{"compound": "hexagonal LuYO3 (lutetium yttrium oxide)", "space_group": "P63/mmc", "method": "HSE", "calculated smallest direct band-gap energy Eg,dir [eV]": 4.81, "calculated band gap in the presence of spin-orbit coupling [eV]": 4.80}
{"compound": "BiGeTe3", "space_group": "R-3", "system": "neutral Bi vacancy", "method": "r2SCAN+rVV10", "total magnetic moment change ΔM upon vacancy formation [Bohr magnetons]": 0.00}
{"compound": "trigonal Rh2GaGe2 (rhodium gallium germanide)", "space_group": "P-3m1", "system": "(11-20) face", "method": "r²SCAN", "surface energy σ [J/m2]": 1.05}
{"compound": "orthorhombic BrCdHgSb", "space_group": "Pmma", "method": "HSE", "calculated E_gap [eV]": 1.51}
{"compound": "HgTe", "space_group": "P3221", "system": "(10-10) surface", "lab value": "HgTe (F-43m): electron affinity = 5.5 eV, ionisation energy = 5.5 eV (photoelectric threshold)", "method": "r2SCAN+rVV10", "electron affinity Eea calculated with a semilocal XC functional [eV]": 4.20, "ionisation energy I at the semilocal level [eV]": 4.79}
{"compound": "tetragonal FePd8 intermetallic", "space_group": "I4/mmm", "system": "(301) face", "method": "r²SCAN", "work function [eV]": 5.03}
{"compound": "C14 MgCo2", "space_group": "P63/mmc", "method": "r²SCAN", "incompressibility [GPa]": 124}
{"compound": "Sc3Pd4", "space_group": "R-3", "system": "(14-50) surface", "method": "RPBE", "oxygen adsorption energy calculated with the RPBE functional [eV]": -2.04, "CO adsorption energy (RPBE) [eV]": -1.16, "DFT-RPBE adsorption energy of atomic oxygen minus that of CO [eV]": -0.88}
{"compound": "cubic Ti6SnBi intermetallic", "space_group": "Pm-3", "method": "r²SCAN", "magnetization M [μB/atom]": 0.77}
{"compound": "orthorhombic HfPt4Zn3 intermetallic", "space_group": "Pmma", "method": "r²SCAN", "magnetization M [μB/atom]": 0.00}
{"compound": "(0001) rhombohedral Mg2P2Se6 surface", "space_group": "R-3", "method": "r2SCAN+rVV10", "surface energy σ [J/m2]": 0.13}
{"compound": "FeSiAsO6", "space_group": "P-31c", "method": "HSE06 (on a learned potential's structures, which DFT didn't relax again where its forces were small, with any size correction from that potential's own relaxations, and in HSE06's lattice)", "HSE06 migration energy for vacancy-mediated O diffusion along the most favorable pathway [eV]": 1.63}
{"compound": "chalcopyrite AgInSe2", "lab value": "formation enthalpy = -241.8 kJ/mol", "method": "r2SCAN+rVV10", "E_f [eV/atom]": -0.50}
{"compound": "BaSnSb2", "space_group": "I4/mcm", "system": "(101) surface", "method": "learned potential, on a structure that it relaxed and DFT didn't", "OH adsorption energy from a machine learning potential (structure relaxed with that potential, not DFT) [eV]": -0.33}
{"compound": "tetragonal CNZr4", "space_group": "I41md", "method": "r²SCAN", "E_f [eV/atom]": -1.04}
{"compound": "monoclinic CdCu2GeSe2Te2", "space_group": "C2", "method": "the study of doping limits (r2SCAN+rVV10, against HSE06's band edges)", "n-type doping limit (E_CBM − EF) [eV]": 0.302, "lowest Fermi level attainable by p-type doping, referenced to the VBM [eV]": -0.07}
{"compound": "monoclinic CsGeS4Y", "space_group": "P21", "method": "the study of doping limits (r2SCAN, against HSE06's band edges)", "n-type doping limit (E_CBM − EF) [eV]": 0.684}
{"compound": "Fe5Co4Ge", "space_group": "R-3m", "method": "r²SCAN", "weighted surface energy of the Wulff shape [J/m2]": 2.48, "flatness of the equilibrium crystal habit": 1.08, "elongation of the equilibrium crystal habit": 1, "equilibrium morphology sphericity": 0.96, "5 nm particle formation energy [eV/atom]": 0.040}
{"compound": "AgMg8Al15O32", "space_group": "R-3m", "method": "r²SCAN", "average volume per atom [Å^3/atom]": 9.6}
{"compound": "Ni2N", "space_group": "P4/mmm", "method": "r²SCAN", "calculated E_gap [eV]": 0.00}
{"compound": "Ga2S3", "space_group": "P-3m1", "method": "r2SCAN+rVV10", "shear modulus of elasticity [GPa]": 23, "modulus of elasticity in tension [GPa]": 58}
{"compound": "orthorhombic Sr8CaCu7F32 (strontium calcium copper fluoride)", "space_group": "Immm", "method": "r2SCAN+U", "ρ [g/cc]": 4.33, "energy relative to competing phases [meV per atom]": 18}
{"compound": "cassiterite (O2Sn)", "lab value": "band gap = 3.6 eV (300 K, optical)", "method": "DD-RSH-CAM with spin-orbit coupling", "calculated E_gap [eV]": 4.14}
{"compound": "orthorhombic GeNa2O3", "space_group": "Cmc21", "method": "HSE", "calculated smallest direct band-gap energy Eg,dir [eV]": 5.19, "calculated band gap in the presence of spin-orbit coupling [eV]": 4.97}